Computed values

1. cubic CrAu3 (Pm-3m, #221): OFR2 (remark: not the ground state) V/N 16.7 Å³ per atom
2. HfSe (P63/mmc), on the lattice of TiSe: HSE06 hybrid DFT mean density of states in a window of roughly ±0.2 eV centred on E_F 0.261 states/eV per atom, mean Fermi velocity ⟨v_F⟩ 4.982 10⁵ m/s
3. triclinic CdAl2SeTe3 (P1, #1): vdW-DF-cx (remark: doubtful: it includes the strain energy of another functional's geometry) formation energy from the elements -0.49 eV per atom
4. hexagonal Cu3O (P6322, #182), cell parameters taken from Cu3N: HSE06 hybrid DFT calculated bandgap 0.00 eV
5. rhombohedral In3Ga2P2Sb3 (R3m, #160): DFT-LDA V/N 27.9 Å³ per atom
6. hexagonal CsKPdGe2 (P-6m2, #187), +2% equibiaxial strain in (10-10): HSE06 hybrid DFT c 7.073 Å, mass per unit volume 3.151 g/cm3, ⟨d_NN⟩ 2.792 Å, d_min(Cs–first shell) 3.461 Å, longest Cs bond length in the first coordination shell 3.500 Å, strain perpendicular to the (10-10) plane -1.358 %
7. rhombohedral Ag3AuTeSe (R3, #146), -0.8% equibiaxial strain in (0001): r2SCAN meta-GGA energy difference ΔE with respect to the unstrained lattice 0.850 meV per atom, average of the two in-plane principal stresses (tension taken as positive) -0.694 GPa
8. cubic AlVO4 (aluminum vanadate) (F-43m, #216): GGA-PBEsol formation energy from the elements -2.58 eV per atom
9. orthorhombic Ta2NbN3 (Amm2, #38): SevenNet-l3i5 (machine-learned potential) V/N 11.0 Å³ per atom
10. tetragonal Na2BaSnO4 (I-42m, #121): GGA-PBEsol electron band mass 0.38 m_e
11. InGa5B2N8 (R3m): HSE06 hybrid DFT formation energy from the elements -0.29 eV per atom
12. Ca2CuO2I (R-3m): GGA-PBEsol static dielectric constant κ 8.9
13. orthorhombic Ti2IrAl5 (C222, #21): r2SCAN meta-GGA lattice parameter a 5.483 Å, b-axis length 8.081 Å, c 5.477 Å, mass per unit volume 5.787 g/cm3, ⟨d_NN⟩ 2.718 Å
14. trigonal InAlAsSb (P3m1, #156): BLYP V/N 31.6 Å³ per atom
15. tetragonal Sr2TiGaN (P4/mmm, #123): optPBE-vdW formation energy from the elements -0.61 eV per atom
16. hexagonal BaAgP (P63/mmc, #194): r2SCAN meta-GGA V/N 26.2 Å³ per atom; vs observed: volume = 25.76 Å³/atom (diffraction)
17. triclinic TiNi2Al9 (P-1, #2): MEAM (force field) (remark: doubtful: the cell and its end members may not have kept one structure) energy relative to the composition-weighted average of NiAl3 and TiAl3 in their C2/m forms 13.36 meV per atom
18. tetragonal NaLi2AgI4 (I-42m, #121): MACE-MPA-0 (machine-learned potential) incompressibility 15 GPa
19. ZnMnP (P4/nmm): MACE-MPA-0 (machine-learned potential) formation energy from the elements -0.33 eV per atom
20. monoclinic Y6SbAs3Se2 (C2, #5): GGA-PBEsol formation energy from the elements -1.66 eV per atom
21. β-hafnium molybdate, +1% equibiaxial strain in (001): PET-MAD-S 1.6 (machine-learned potential) frequency of the lowest Γ-point optical mode (negative values denote imaginary frequencies) 64.33 cm⁻¹
22. CsK2Au3Bi2 (R-3m): r2SCAN meta-GGA electron band mass 0.23 m_e
23. Mo4Pt3Ag (Cmm2): PET-OMat-S (machine-learned potential) frequency of the lowest Γ-point optical mode (negative values denote imaginary frequencies) 84.51 cm⁻¹
24. RbZnInBr6 (P312): GGA-PBEsol (remark: without LO-TO splitting) maximum zone-center phonon frequency (no LO-TO splitting) 194 cm⁻¹